At the DFT (LDA) level, TiVMoN$_{3}$ in P3m1 shows a density of states N(E) averaged over approximately E$_{F}$ ± 0.2 eV of 0.506 states/eV per atom.
According to DFT (r2SCAN), Ag$_{3}$As (trisilver arsenide) in Pmm2 (biaxially strained by -1% in the (001) plane) has a density of states N(E) averaged over approximately E$_{F}$ ± 0.2 eV of 0.289 states/eV per atom, a mean carrier speed at the Fermi energy of 7.984 10⁵ m/s, an E$_{strain}$ of 1.060 meV per atom and a ⟨σ$_{∥}$⟩ (tension positive) of -0.993 GPa.
At the DFT-PBE level, rock-salt RbCl in Fm-3m (remark: without LO-TO splitting) shows a top zone-centre optical mode of 102 1/cm. In the lab, RbCl (Fm-3m) shows a highest zone-centre phonon of 118 cm⁻¹ (film, far-infrared transmission).
According to DFT-PBEsol, Zr$_{2}$GeSiO$_{8}$ in P$\bar{4}$m2 (biaxially strained by +3% in the (100) plane) (remark: doubtful) has a hole effective mass (harmonic mean over directions) of 2.250 mₑ.